Calculated properties

Formula  Space group  Case  Method  Cell volume per atom [Å³ per atom]  experiment
gamma-Ba4Ta2O9  P63/m  uniaxial strain ε = -2.4% along [1-100]  PBEsol  17.4  unstrained Ba4Ta2O9 (P63/m): volume = 17.83 Å³/atom (diffraction)